Calculated properties

| compound | symmetry | system | theory | result | expt. |
|---|---|---|---|---|---|
| orthorhombic CdO4SnZn | No. 74 | - | PBEsol | a-axis length 6.259 angstrom; b-axis lattice constant 6.400 angstrom; c lattice constant 8.862 angstrom; ρ 6.745 g/cm³; mean nearest-neighbor separation 2.036 angstrom | - |
| Bi2STe2 | - | sheet | PBE | a-axis length 4.280 angstrom; mean nearest-neighbor separation 3.039 angstrom; vertical distance between the top and bottom atoms 7.089 angstrom; shortest Bi–neighbor distance in the first coordination shell 3.032 angstrom; longest Bi–neighbour distance in the first coordination sphere 3.050 angstrom | - |
| hexagonal B4Ir5 | No. 194 | +3% (0001) biaxial strain | PBEsol | a-axis length 3.614 angstrom; c lattice constant 17.79 angstrom; ρ 16.58 g/cm³; mean nearest-neighbor separation 2.137 angstrom; shortest B–neighbor distance in the first coordination shell 2.024 angstrom; longest B–neighbour distance in the first coordination sphere 2.459 angstrom | - |
| tetragonal HfNbO4 | No. 115 | at 6 GPa | PBE | a-axis length 3.552 angstrom; c lattice constant 5.062 angstrom; ρ 8.722 g/cm³; mean nearest-neighbor separation 2.051 angstrom; shortest Hf–neighbor distance in the first coordination shell 2.060 angstrom; longest Hf–neighbour distance in the first coordination sphere 2.060 angstrom | - |
| monoclinic Al2B3N2P3 | No. 8 | - | LDA | a-axis length 19.31 angstrom; b-axis lattice constant 3.004 angstrom; c lattice constant 4.096 angstrom; ρ 2.957 g/cm³; mean nearest-neighbor separation 1.764 angstrom; conventional unit cell angle β 101.4 ° | - |
| HfZrTi2O8 | P2 | - | PBE | a-axis length 5.518 angstrom; b-axis lattice constant 5.531 angstrom; c lattice constant 5.815 angstrom; ρ 5.229 g/cm³; mean nearest-neighbor separation 1.965 angstrom; conventional unit cell angle β 118.0 ° | - |
| monoclinic MoS2Se2W | No. 6 | -1.5% (001) biaxial strain | PBE+D3(BJ) | a-axis length 5.492 angstrom; b-axis lattice constant 3.170 angstrom; c lattice constant 6.472 angstrom; ρ 7.710 g/cm³; mean nearest-neighbor separation 2.436 angstrom; shortest W–neighbor distance in the first coordination shell 2.392 angstrom | - |
| rhombohedral CNTi2 | No. 166 | - | PBEsol | a-axis length 3.002 angstrom; c lattice constant 14.74 angstrom; ρ 5.272 g/cm³; mean nearest-neighbor separation 2.123 angstrom; shortest Ti–neighbor distance in the first coordination shell 2.121 angstrom; longest Ti–neighbour distance in the first coordination sphere 2.128 angstrom | - |
| CoPtAl2 | P4/mmm | - | PBEsol | a-axis length 2.964 angstrom; c lattice constant 5.842 angstrom; ρ 9.962 g/cm³; mean nearest-neighbor separation 2.521 angstrom | - |
| Sc3Al2N5 | R-3m | -0.5% uniaxial strain along [0001] | PBEsol | a-axis length 3.056 angstrom; c lattice constant 37.15 angstrom; ρ 4.292 g/cm³; mean nearest-neighbor separation 2.143 angstrom; shortest Al–neighbor distance in the first coordination shell 2.087 angstrom; longest Al–neighbour distance in the first coordination sphere 2.108 angstrom | - |
| tetragonal O4TiV | No. 113 | -3% strain applied along the [110] axis | PBEsol | a-axis length 4.495 angstrom; c lattice constant 5.864 angstrom; ρ 4.566 g/cm³; mean nearest-neighbor separation 1.856 angstrom; shortest V–neighbor distance in the first coordination shell 1.796 angstrom; longest V–neighbour distance in the first coordination sphere 2.036 angstrom | - |
| Ge2TeSe | - | sheet | PBE | a-axis length 4.107 angstrom; b-axis lattice constant 4.374 angstrom; mean nearest-neighbor separation 2.625 angstrom; vertical distance between the top and bottom atoms 2.825 angstrom; shortest Se–neighbor distance in the first coordination shell 2.528 angstrom; longest Se–neighbour distance in the first coordination sphere 2.686 angstrom | - |
| monoclinic AsCoP | No. 4 | - | PBE | a-axis length 5.749 angstrom; b-axis lattice constant 5.734 angstrom; c lattice constant 5.813 angstrom; ρ 6.315 g/cm³; mean nearest-neighbor separation 2.270 angstrom; conventional unit cell angle β 115.2 ° | - |
| Ti3MoAl8 | Imm2 | - | PBEsol | a-axis length 3.909 angstrom; b-axis lattice constant 3.915 angstrom; c lattice constant 24.09 angstrom; ρ 4.103 g/cm³; mean nearest-neighbor separation 2.687 angstrom; shortest Al–neighbor distance in the first coordination shell 2.650 angstrom | - |
| trigonal AlB3N3P | No. 156 | at 0.5 GPa | PBE+D3(BJ) | a-axis length 2.567 angstrom; c lattice constant 11.52 angstrom; ρ 3.343 g/cm³; mean nearest-neighbor separation 1.675 angstrom; shortest B–neighbor distance in the first coordination shell 1.560 angstrom; longest B–neighbour distance in the first coordination sphere 1.610 angstrom | - |
| tetragonal germanium diselenide | No. 122 | +1.5% strain applied along the [001] axis | PBE | a-axis length 5.993 angstrom; c lattice constant 9.796 angstrom; ρ 4.353 g/cm³; mean nearest-neighbor separation 2.403 angstrom; shortest Se–neighbor distance in the first coordination shell 2.403 angstrom; longest Se–neighbour distance in the first coordination sphere 2.403 angstrom | unstrained GeSe2 (I-42d): a = 5.731, c = 9.691 Å (powder X-ray diffraction); unstrained GeSe2 (amorphous): density 4.22 g/cm³ |
| rhombohedral ordered Ge0.25Si0.75 | No. 160 | +1.5% (0001) biaxial strain | PBEsol | a-axis length 3.938 angstrom; c lattice constant 18.88 angstrom; ρ 3.082 g/cm³; mean nearest-neighbor separation 2.375 angstrom; shortest Si–neighbor distance in the first coordination shell 2.351 angstrom; longest Si–neighbour distance in the first coordination sphere 2.408 angstrom | - |
| murashkoite (iron monophosphide) | - | - | PBEsol | a-axis length 5.122 angstrom; b-axis lattice constant 3.023 angstrom; c lattice constant 5.733 angstrom; ρ 6.498 g/cm³; mean nearest-neighbor separation 2.215 angstrom; shortest Fe–neighbor distance in the first coordination shell 2.215 angstrom | a = 5.197, b = 3.099, c = 5.794 Å (orthorhombic MnP-type, 300 K, Pnma setting, diffraction, on the paper's own axes), density 6.07 g/cm³ (MnP type, 298 K) |
| NiAs-type titanium monoselenide | No. 194 | - | PBE | a-axis length 3.418 angstrom; c lattice constant 6.820 angstrom; ρ 6.104 g/cm³; mean nearest-neighbor separation 2.608 angstrom | a = 3.566, c = 6.233 Å (hexagonal) |
| TaMo2Cu2Al6 | Cm | +0.8% biaxial strain in the (001) plane | PBE | a-axis length 9.486 angstrom; b-axis lattice constant 3.735 angstrom; c lattice constant 9.652 angstrom; ρ 6.591 g/cm³; mean nearest-neighbor separation 2.621 angstrom; shortest Mo–neighbor distance in the first coordination shell 2.628 angstrom | - |
| rhombohedral C7Hf2Ta3V2 | No. 160 | +2.4% (0001) biaxial strain | PBEsol | a-axis length 3.204 angstrom; c lattice constant 52.02 angstrom; ρ 11.70 g/cm³; mean nearest-neighbor separation 2.206 angstrom; shortest Hf–neighbor distance in the first coordination shell 2.251 angstrom; longest Hf–neighbour distance in the first coordination sphere 2.315 angstrom | - |
| trigonal Al3AsP2 | No. 156 | +0.5% strain applied along the [0001] axis | PBEsol | a-axis length 3.913 angstrom; c lattice constant 9.643 angstrom; ρ 2.828 g/cm³; mean nearest-neighbor separation 2.386 angstrom; shortest P–neighbor distance in the first coordination shell 2.375 angstrom; longest P–neighbour distance in the first coordination sphere 2.388 angstrom | - |
| rhombohedral SbI3 | R-3 | - | PBE+D3(BJ) | a-axis length 7.390 angstrom; c lattice constant 20.48 angstrom; ρ 5.169 g/cm³; mean nearest-neighbor separation 3.017 angstrom | a = 7.505, c = 20.966 Å (rhombohedral, 300 K, hexagonal setting, synchrotron powder XRD), density 4.917 g/cm³ (hexagonal, 290 K) |
| t-hafnia | - | +2% strain applied along the [001] axis | PBEsol | a-axis length 3.557 angstrom; c lattice constant 5.247 angstrom; ρ 10.53 g/cm³; mean nearest-neighbor separation 2.059 angstrom; shortest Hf–neighbor distance in the first coordination shell 2.059 angstrom; longest Hf–neighbour distance in the first coordination sphere 2.384 angstrom | unstrained HfO2 (phase not stated): density 10.108 g/cm³ (X-ray diffraction) |
| rhombohedral ordered Sn1.5Ge1.5N4 | No. 146 | - | PBE | a-axis length 10.18 angstrom; c lattice constant 6.312 angstrom; ρ 6.028 g/cm³; mean nearest-neighbor separation 1.910 angstrom; shortest N–neighbor distance in the first coordination shell 1.847 angstrom; longest N–neighbour distance in the first coordination sphere 2.068 angstrom | - |
| PtNiTe2 | R3m | +0.5% biaxial strain in the (0001) plane | PBE+D3(BJ) | a-axis length 3.898 angstrom; c lattice constant 18.84 angstrom; ρ 10.23 g/cm³; mean nearest-neighbor separation 2.544 angstrom; shortest Te–neighbor distance in the first coordination shell 2.483 angstrom; longest Te–neighbour distance in the first coordination sphere 2.614 angstrom | - |
| hexagonal zinc sulphide | No. 186 | +0.8% (0001) biaxial strain | r2SCAN | a-axis length 3.840 angstrom; c lattice constant 49.55 angstrom; ρ 4.091 g/cm³; mean nearest-neighbor separation 2.336 angstrom; shortest Zn–neighbor distance in the first coordination shell 2.335 angstrom; longest Zn–neighbour distance in the first coordination sphere 2.346 angstrom | unstrained ZnS (16-layer polytype, P63mc): a = 3.82, c = 50.08 Å (diffraction); unstrained ZnS (wurtzite 2H, P63mc): density 4.09 g/cm³ (X-ray density) |
| monoclinic ReV4W3Zr4 | No. 12 | -2% strain applied along the [100] axis | PBE | a-axis length 9.000 angstrom; b-axis lattice constant 5.346 angstrom; c lattice constant 9.158 angstrom; ρ 10.39 g/cm³; mean nearest-neighbor separation 2.763 angstrom; shortest Re–neighbor distance in the first coordination shell 2.636 angstrom | - |
| rhombohedral chromium(III) chloride | - | - | rev-vdW-DF2 | a-axis length 5.948 angstrom; c lattice constant 17.10 angstrom; ρ 3.011 g/cm³; mean nearest-neighbor separation 2.341 angstrom | a = 6 Å (FeCl3 type); CrCl3 (hexagonal): density 2.87 g/cm³ (298 K) |
| Sn2SiGeO8 | Cmmm | at 2 GPa | PBEsol | a-axis length 6.341 angstrom; b-axis lattice constant 6.464 angstrom; c lattice constant 6.002 angstrom; ρ 6.293 g/cm³; mean nearest-neighbor separation 1.858 angstrom; shortest Si–neighbor distance in the first coordination shell 1.780 angstrom | - |
| Pt2TaSi | Pmc21 | - | PBE | a-axis length 4.502 angstrom; b-axis lattice constant 5.055 angstrom; c lattice constant 5.607 angstrom; ρ 15.60 g/cm³; mean nearest-neighbor separation 2.531 angstrom; shortest Pt–neighbor distance in the first coordination shell 2.458 angstrom | - |
| monoclinic Al2GaInO6 | No. 8 | -0.5% strain applied along the [100] axis | PBE | a-axis length 11.40 angstrom; b-axis lattice constant 3.165 angstrom; c lattice constant 6.807 angstrom; ρ 4.803 g/cm³; mean nearest-neighbor separation 1.850 angstrom; shortest O–neighbor distance in the first coordination shell 1.747 angstrom | - |